With r²SCAN, we obtain for MoNiAl4 [No. 22] a magnetization M of 0.00 μ_B/atom. Experimentally, LaOS (Cmce) has an optical gap of 2.56 eV (the onset of absorption within the sulphur pairs, at an unstated temperature, by diffuse reflectance, on a powder). Calculations on LaOS [No. 64] with DD-r2SCANH with spin-orbit coupling yield a computed energy gap of 3.03 eV. With r²SCAN, we obtain for the (010) surface of Ti3W2O12 [Pbcn] (remark: perhaps lowered by a distortion) a surface energy σ of 0.72 J m-2. With r²SCAN, we obtain for FeCo6Ga5 [Cmmm] a G-modulus of 95 GPa and an elastic modulus (E) of 243 GPa. Calculations on MgHfSb2O8 [No. 65] with r²SCAN yield a V/N of 11.7 A^3/atom. With HSE06+D3, we obtain for NaIn2GaSe3 [Pnnm] a magnetization M of 0.00 μ_B/atom. With r2SCAN+U, we obtain for CuBe3AlO5 [No. 160] a computed Eg (direct) of 3.36 eV. Calculations on Y3C2Cl2 [No. 166] (spin-orbit: if heavy) with isotropic Eliashberg theory in r2SCAN yield an isotropic Eliashberg Tc of 0.0 K.